DFT results

[r²SCAN] AgAs2O6 (space group C2/c): magnetic moment per atom = 0.00 μB/atom
[r²SCAN+U] Cs13Fe4O17 (space group No. 1): mass per unit volume = 4.60 g/cm3, energy relative to competing phases = 29 meV/atom
[r²SCAN] K2O3(ClO4) (space group No. 63): mass per unit volume = 2.47 g/cm3, energy relative to competing phases = 63 meV/atom, energy of cohesion = 2.97 eV/atom
[r²SCAN+U] Na3CuFe2O6 (space group No. 12): largest local moment = 4.00 Bohr magnetons, magnetization = 0.00 T, magnetic energy difference ΔE = E_other − EFM (lowest-energy other order) = -6 meV per magnetic atom
[derived from diffusion Monte Carlo on cohesion (with LDA's fixed nodes, against r²SCAN+rVV10)] ClF3 (space group Imm2): reduction in cohesive energy by diffusion Monte Carlo = 0.28 eV/atom
[r²SCAN+U] trirutile-type NiTa2O6 (remark: the magnetic order is undecided): magnetic moment per atom = 0.22 μB/atom
[GGA-PBEsol] CsAgWO4 (space group No. 82): formation energy per atom = -1.73 eV/atom
[r²SCAN] Mn5P3 (space group Imm2): formation energy per atom = -0.50 eV/atom
[rev-vdW-DF2] tetragonal TlInSe2 (space group I4/mcm): magnetic moment per atom = 0.00 μB/atom
[r²SCAN] scheelite LuVO4: K0 = 166 GPa [measured: LuVO4 (I41/amd): bulk modulus 147 GPa (powder, high-pressure X-ray diffraction in methanol-ethanol)]
[GGA-PBE] TiW4C5 (space group No. 194), treated as non-magnetic: mass per unit volume = 13.28 g/cm3, energy of cohesion = 8.01 eV/atom, electronic density of states at the Fermi level N(EF) = 0.22 per eV per atom
[r²SCAN+rVV10] Cs2PtTe2 (space group No. 71): mass per unit volume = 6.35 g/cm3, energy relative to competing phases = -49 meV/atom, energy of cohesion = 3.52 eV/atom
[r²SCAN+rVV10] Hg3SnSe2F6 (space group No. 164): magnetic moment per atom = 0.00 μB/atom
[r²SCAN] YAlB4 (space group Cmmm): K0 = 182 GPa
[r²SCAN+rVV10] CsYHgO3 (space group No. 63): mass per unit volume = 6.35 g/cm3, energy relative to competing phases = 100 meV/atom, energy of cohesion = 4.52 eV/atom
[r²SCAN+rVV10] CsNO3 (space group No. 160): mass per unit volume = 3.63 g/cm3, energy relative to competing phases = 23 meV/atom, energy of cohesion = 3.94 eV/atom [measured: CsNO3 (P31): density 3.66 g/cm³ (298 K)]
[HSE] MgHfF6 (space group Fm-3m): computed band-gap energy = 9.71 eV
[r²SCAN] CoFeSeS3 (space group No. 6), treated as non-magnetic: formation energy per atom = -0.36 eV/atom
[r²SCAN] TlCr3V2Se8 (space group No. 12) (remark: the magnetic order is undecided): magnetic moment per atom = 0.50 μB/atom
[r²SCAN] double perovskite LiLa2OsO6: formation energy per atom = -2.72 eV/atom
[r²SCAN] PbTaS2 (space group No. 194): formation energy per atom = -1.01 eV/atom
[r²SCAN+rVV10] BaNi3O6 (space group No. 162): magnetic moment per atom = 0.00 μB/atom
[r²SCAN] NdMg5Pt3 (space group Amm2) (remark: 4f moments left out): magnetic moment per atom = 0.00 μB/atom
[GGA-PBE] HfTa2B4 (space group No. 71): average volume per atom = 10.7 A^3/atom
[r²SCAN] URuSi (space group Pnma): average volume per atom = 17.2 A^3/atom
[r²SCAN] Li2Mn3S4 (space group No. 121): formation energy per atom = -1.23 eV/atom
[r²SCAN+rVV10] Sr3Ir2O9 (space group No. 8): computed minimum direct energy gap = 0.71 eV
[GGA-PBE] Er2Ir5B4 (space group No. 69): formation energy per atom = -0.73 eV/atom
[GGA-PBEsol] vulcanite (CuTe) (space group Pmmn): average volume per atom = 22.0 A^3/atom [measured: volume 22.45 Å³/atom (diffraction)]
[GGA-PBEsol] NaOs2P2 (space group No. 139), compare: mixture: GGA-PBEsol atomic volume = 15.44 A^3/atom, PBEsol formation enthalpy ΔHf at 0 K = -0.344 eV/atom
[r²SCAN+rVV10] K2SnAs2 (space group No. 72): mass per unit volume = 3.48 g/cm3, energy relative to competing phases = 14 meV/atom, energy of cohesion = 2.82 eV/atom
[optB86b-vdW] RbSbSe (space group No. 62): formation energy per atom = -0.65 eV/atom